First-principles data

When cubic BaZrO3 (Pm-3m) is calculated with a learned potential, harmonic, on a structure that the potential relaxed and DFT didn't, the wavenumber of the lowest-lying q = 0 optical phonon computed with an ML potential (negative for an unstable mode) is 115 cm^-1, the highest zone-centre mode wavenumber from an ML force field neglecting LO/TO splitting is 521 cm^-1, the minimum phonon frequency over cell-doubling q-points with a machine-learned interatomic potential (negative values denote imaginary frequencies) is -18 cm^-1 and the highest phonon wavenumber calculated with a machine-learning force field is 821 cm^-1. Measurements on it find a highest zone-centre phonon of 516 cm⁻¹ (cubic perovskite, single crystal, infrared reflectivity with Kramers-Kronig analysis).
We ran a learned potential, harmonic, on a structure that the potential relaxed and DFT didn't on Li2NiSi (F-43m) (element: Si) and found that its wavenumber of the lowest-lying q = 0 optical phonon computed with an ML potential (negative for an unstable mode) is 227 cm^-1, its highest zone-centre mode wavenumber from an ML force field neglecting LO/TO splitting is 504 cm^-1, its minimum phonon frequency over cell-doubling q-points with a machine-learned interatomic potential (negative values denote imaginary frequencies) is 129 cm^-1, its largest imaginary phonon frequency from a machine-learning potential (given as negative, 0 if none) is 0 cm^-1, its highest phonon wavenumber calculated with a machine-learning force field is 520 cm^-1 and its first moment of the normalised phonon DOS from a machine-learned potential is 307 cm^-1.